We ran PBE0+SOC on orthorhombic Na₂TiSe₃ (Imm2) and found that its calculated minimum direct band gap is 3.385 eV.

We ran sX-LDA on Ti3Pt3PbSi2 (Imm2) and found that its calculated minimum direct band gap is 1.039 eV.

We ran DD-r2SCANH on Ca4NSbTe (Cmcm) and found that its calculated minimum direct band gap is 2.084 eV.

When 3R-ScCuO₂ (under uniaxial strain of -2.4% in the [0001] direction) is calculated with sX-LDA, the calculated minimum direct band gap is 4.125 eV. In the lab, unstrained ScCuO2 (3-layer polytype, R-3m) shows an optical gap of 3.88 eV (powder, UV-vis absorption spectra).

When CuAu-type InGaP₂ (under uniaxial strain of -1% in the [001] direction) is calculated with rVV10, the calculated minimum direct band gap is 0.554 eV. Experimentally, unstrained Ga0.5In0.5P (alloy, F-43m) has a band gap of 1.98 eV.

When Sn2GeSi5 (Cmm2) is calculated with DFT (PBEsol) (remark: doubtful: the gap is so narrow that the bands may be crossed or inverted), the calculated minimum direct band gap is 0.143 eV.

We ran hybrid DFT (HSE06) on tetragonal NaCuHgSnSe₄ (I4̄) ((110) in-plane biaxial strain of -1.2%) and found that its calculated minimum direct band gap is 0.985 eV, its E_strain is 2.127 meV atom⁻¹ and its half-trace of the in-plane stress tensor (compression negative) is -1.008 GPa.

We ran hybrid DFT (HSE06) on trigonal CsCaLaCl₆ (P312) and found that its calculated minimum direct band gap is 6.896 eV.

When MgCdZn3S5 (R3m) (-1% uniaxial strain along [1-100]) is calculated with DFT (PBEsol), the calculated minimum direct band gap is 1.599 eV.

When Cd3SSeTe (Imm2) is calculated with DFT (LDA), the calculated minimum direct band gap is 0.394 eV.

We ran N12-SX on tetragonal KRbMg₂P₂ (P4mm) and found that its calculated minimum direct band gap is 2.466 eV.

When orthorhombic Sb₄Se₃ (Pnma) is calculated with TASK, the calculated minimum direct band gap is 1.884 eV.